At the HSE06 level, BaMgAg2V2O8 [P-3] ([0001] axis strained uniaxially by -0.8%) shows a calculated minimum vertical band gap of 4.672 eV. According to HSE06, CdZnSSe [P6_3mc] has a calculated minimum vertical band gap of 2.244 eV. As measured, Cd0.5Zn0.5S0.5Se0.5 (wurtzite, P63mc) has a band gap of 2.45 eV (film, 300 K, optical transmission).